{"formula": "AlN2Sb", "sg": "Pmc2_1", "xc": "LAK", "volume [Å³ per atom]": 16.8}
{"formula": "B2 CoFe", "case": "+0.8% [001] uniaxial strain", "xc": "PBE", "volume [Å³ per atom]": 11.6, "lab value": "unstrained CoFe (Pm-3m): volume = 11.66 Å³/atom (diffraction)"}
{"formula": "Li2NbBiO6", "sg": "R-3", "case": "-1.5% uniaxial strain along [0001]", "xc": "PBEsol", "volume [Å³ per atom]": 11.2}
{"formula": "O6Pb2SnZr", "sg": "R3m", "xc": "PBE", "volume [Å³ per atom]": 14.6}
{"formula": "antifluorite Li2Te", "xc": "PBE", "volume [Å³ per atom]": 23.0, "lab value": "volume = 22.93 Å³/atom (diffraction)"}
{"formula": "AgH2KO2", "sg": "Pma2", "xc": "SevenNet-0 (machine-learned potential)", "volume [Å³ per atom]": 13.7}
{"formula": "LaLiO9SrTi3", "sg": "P3m1", "xc": "SevenNet-0 (machine-learned potential)", "volume [Å³ per atom]": 12.1}
{"formula": "GaInO3", "sg": "R-3", "case": "+1.6% equibiaxial strain in (0001)", "xc": "MACE-MPA-0 (machine-learned potential)", "volume [Å³ per atom]": 11.8, "lab value": "unstrained GaInO3 (P63/mmc): volume = 11.42 Å³/atom (diffraction)"}
{"formula": "Ba2F3N3Ru2", "sg": "Fmm2", "xc": "PET-OMAD-S (machine-learned potential)", "volume [Å³ per atom]": 18.6}
{"formula": "O4SiSn", "sg": "P2_1/c", "case": "+2% [100] uniaxial strain", "xc": "TPSS", "volume [Å³ per atom]": 10.0}
{"formula": "AlGaN2", "sg": "Pmc21", "xc": "PET-OMat-S (machine-learned potential)", "volume [Å³ per atom]": 11.2}
{"formula": "CaO6SrTa2", "sg": "Imm2", "xc": "SevenNet-l3i5 (machine-learned potential)", "volume [Å³ per atom]": 13.0}
{"formula": "Cu2GeLi4Sb", "sg": "P-4m2", "case": "+1.2% equibiaxial strain in (100)", "xc": "MACE-MPA-0 (machine-learned potential)", "volume [Å³ per atom]": 14.9}
{"formula": "AsBInP", "sg": "R3m", "xc": "LDA", "volume [Å³ per atom]": 17.4}
{"formula": "hcp Ir", "xc": "PBE", "volume [Å³ per atom]": 14.5, "lab value": "Ir (Fm-3m): volume = 14.15 Å³/atom (diffraction)"}
{"formula": "CoPt2Ni", "sg": "Cmmm", "xc": "EAM (force field)", "volume [Å³ per atom]": 12.8}
{"formula": "h-BN", "case": "+1% equibiaxial strain in (0001)", "xc": "GFN1-xTB (tight binding)", "volume [Å³ per atom]": 9.3, "lab value": "unstrained BN (P63/mmc): volume = 9.04 Å³/atom (diffraction)"}
{"formula": "AsGaIn2P2", "sg": "P3m1", "xc": "PBE", "volume [Å³ per atom]": 25.5}
{"formula": "C4GeSi3Sn2", "sg": "Cm", "case": "+3% equibiaxial strain in (001)", "xc": "r2SCAN+rVV10", "volume [Å³ per atom]": 15.1}
{"formula": "AsEuPZn2", "sg": "P3m1", "xc": "PBE", "volume [Å³ per atom]": 20.9}
{"formula": "Cd5HgTe6", "sg": "C2/m", "case": "under an applied pressure of 1 GPa", "xc": "PBE", "volume [Å³ per atom]": 29.0}
{"formula": "Mo3N4Ta", "sg": "R-3m", "xc": "PET-OMat-S (machine-learned potential)", "volume [Å³ per atom]": 10.4}
{"formula": "Cu2NiPt", "sg": "C2/m", "xc": "PET-OMat-S (machine-learned potential)", "volume [Å³ per atom]": 12.6}
{"formula": "MoSe4Sn", "sg": "P2/m", "xc": "rev-vdW-DF2", "volume [Å³ per atom]": 23.5}
{"formula": "Ge5Si9", "sg": "R3m", "case": "+1% equibiaxial strain in (10-10)", "xc": "PBEsol", "volume [Å³ per atom]": 21.2}
{"formula": "NbNiRuSi2", "sg": "I-4m2", "xc": "PET-OMat-S (machine-learned potential)", "volume [Å³ per atom]": 14.1}
{"formula": "GaZr", "sg": "P-6m2", "xc": "PBEsol", "volume [Å³ per atom]": 19.2, "lab value": "GaZr (I41/amd): volume = 19.20 Å³/atom (diffraction)"}
{"formula": "Be3Cd3SSe5", "sg": "P3m1", "case": "-1.5% equibiaxial strain in (0001)", "xc": "PBE", "volume [Å³ per atom]": 22.1}
{"formula": "HfN", "sg": "P6_3/mmc", "case": "-1% equibiaxial strain in (0001)", "xc": "PBE", "volume [Å³ per atom]": 11.5, "lab value": "unstrained HfN (Fm-3m): volume = 11.53 Å³/atom (diffraction)"}
{"formula": "N5Ti3V2", "sg": "Immm", "case": "-1% [100] uniaxial strain", "xc": "r2SCAN", "volume [Å³ per atom]": 9.1}
{"formula": "NbS4Sn", "sg": "P-3m1", "xc": "optB88-vdW", "volume [Å³ per atom]": 21.6}
{"formula": "CoGeNi3Si3", "sg": "Pm", "case": "under an applied pressure of 3 GPa", "xc": "GFN1-xTB (tight binding)", "remark": "doubtful: it relaxed to a cell whose proportions differ from the given one's by over 8%", "volume [Å³ per atom]": 12.9}